[PET-MAD-S 1.6+D3(BJ) (machine-learned potential)] trigonal zinc(II) bromide (ZnBr2) in P-3m1: formation energy = -1.2 eV per atom [observed: ZnBr2 (I41/acd): formation enthalpy = -328 kJ/mol, or -1.13 eV/atom (298 K)]
[BEEF-vdW] TiNbRuAl5 in P4/mmm: formation energy = -0.4 eV per atom
[HSE06] Cs2Sn2Br5Cl in Pmc21: formation energy = -1.4 eV per atom
[r2SCAN] monoclinic HgIn2SnI4 in C2/m: formation energy = -0.6 eV per atom
[optPBE-vdW] tetragonal BaCuGa3 in I4mm: formation energy = -0.4 eV per atom
[LDA] triclinic LiAgIn2Se3S in P1 (remark: doubtful: it includes the strain energy of another functional's geometry): formation energy = -0.6 eV per atom
[HSE06] Cu3Au-type PtCu3 (remark: doubtful: it includes the strain energy of another functional's geometry): formation energy = -0.2 eV per atom [observed: formation enthalpy = -43.19 kJ/mol (powder, direct synthesis calorimetry)]
[HSE06+D3(BJ)] ZrPt2S6 in C2/m: formation energy = -0.9 eV per atom